[r2SCAN+D4] HfTe₂ (hafnium ditelluride) [P3̄c1]: sliding barrier ΔE_slide = 0.18 meV/Å^2, interlayer sliding barrier (at the harder gap if there are two) = 0.18 meV/Å^2
[r²SCAN] TaW7 [P4/mmm], (101) surface: γ_surf = 3.86 J/m^2
[r2SCAN+rVV10] RbMgBi [P4/nmm], elements: metals: minimum anti-site pair energy = 3.23 eV
[r²SCAN] Heusler Ru2TaAl [Fm-3m], (110) surface: γ_surf = 2.97 J/m^2
[HSE06+D3] Cs₂LiCuTe₂ [P4̄m2]: cell volume per atom = 30.3 A^3/atom
[r²SCAN] EuMg₁₁Si₁₂O₃₆ [Pmm2]: incompressibility = 216 GPa
[PBEsol] V₃C₂ [R3̄c]: incompressibility = 278 GPa
[r²SCAN] LiNbTeO₆ [R3]: shear modulus G = 104 GPa, elastic modulus = 242 GPa
[r²SCAN] MnGa₃Nb₁₁WO₃₆(1 0 0) surface [P1]: γ_surf = 0.94 J/m^2
[r2SCAN+rVV10] Y₂AlO₄Cl [Pbcm]: formation energy per atom = -3.58 eV atom⁻¹
[the study of a defect (r2SCAN, against HSE06's band edges)] Ag₃VTe₄ [P4̄3m], interstitial H: mid-gap defect formation energy in the most favourable chemical-potential limit = 1.48 eV
[HSE06] InOBr (indium oxybromide) [Pmmn]: theoretical E_g^dir = 3.36 eV, theoretical energy gap including spin-orbit interaction = 3.08 eV
[r²SCAN] CaAlCrO4 [Pnma]: largest atom-resolved magnetic moment = 2.38 Bohr magnetons, μ_0M = 0.00 T, energy change from FM to the most stable non-FM ordering = -36 meV per magnetic atom
[r²SCAN] fluorite-type AuIn₂: cell volume per atom = 23.7 A^3/atom [measured: volume 22.91 Å³/atom (diffraction)]
[r²SCAN] Y₂NiRhBi₂(1 0 0) surface [P4̄m2], spin polarization neglected: γ_surf = 1.12 J/m^2
[r2SCAN+rVV10] RbAlSi [P4/nmm]: ⟨γ⟩_Wulff = 0.28 J/m^2, Wulff area fraction of the main facet family = 67 %, Wulff shape flatness = 3.86, equilibrium crystal shape (ECS) elongation = 1, sphericity of the Wulff shape = 0.67, E_f of a 5 nm nanoparticle = -0.040 eV atom⁻¹
[PBEsol] Bi4Ge3O12 [I-43d]: theoretical bandgap = 3.56 eV [measured: band gap 4.1 eV (eulytite, 298 K, approximate value)]
[an independent-particle absorption spectrum (r2SCAN, shifted to HSE06's gap)] Mg₂SeS [Pnma], gap: HSE06, wavelength: 589, thickness: 500: theoretical absorption onset relative to the band gap = 0.12 eV, refractive index at 589 nm = 2.11, Δn(589 nm) = 0.022
[r2SCAN+rVV10] CsGa3Zr3Te3 [Immm]: incompressibility = 47 GPa
[r2SCAN+rVV10] Cs₂CdSe₂ [Ibam]: total magnetic moment per atom = 0.00 μB/atom
[the study of adsorption in HSE06 (starting from r2SCAN+rVV10's structures)] LiSc2PSe2 [P-3m1], (0001) surface, slab: large: E_ads of CO (HSE06) = -0.24 eV
[HSEsol] Al2WO6 [P42/mnm]: total magnetic moment per atom = 0.00 μB/atom
[r²SCAN] Nd7ThRu8O24 [Pm], metal: Mg: reduction potential vs. Mg = 2.08 V, Q_red (first step, Mg uptake) = 115 mAh/g
[HSE06] Ga₂SiO₅ [Pnma]: theoretical E_g^dir = 5.50 eV, theoretical energy gap including spin-orbit interaction = 5.41 eV, crystal density = 4.55 g/cc, ΔE vs. competing phases = 19 meV per atom
[PBEsol ΔSCF, scaled to measurement] Rb₃GdSc₂O₆ [P6₃/mcm]: estimated E_abs (Ce³⁺, lowest 4f→5d) = 2.10 eV
[r²SCAN] Na₂CaMo₆Se₈ [P1]: formation energy per atom = -0.91 eV atom⁻¹
[HSE06] Ba₂LaAlO₅ [Pbcm]: formation energy per atom = -3.10 eV atom⁻¹
[r²SCAN] BiZr₃N₂ [P6₃/mmc]: formation energy per atom = -1.30 eV atom⁻¹
[r²SCAN] SrLaAlTiO₆ [R3]: crystal density = 5.80 g/cc, ΔE vs. competing phases = 8 meV per atom, cohesive energy (E_coh) = 6.63 eV atom⁻¹
[r²SCAN] RbMn₇Ge₂ [Cmcm]: crystal density = 4.97 g/cc, cohesive energy (E_coh) = 3.17 eV atom⁻¹, DOS at the Fermi level = 0.448 per eV per atom
[r²SCAN] HfTi₃N₄ [Cmmm]: shear modulus G = 190 GPa, elastic modulus = 467 GPa
[r²SCAN] Nb7Tl2C6 [P-3m1]: total magnetic moment per atom = 0.00 μB/atom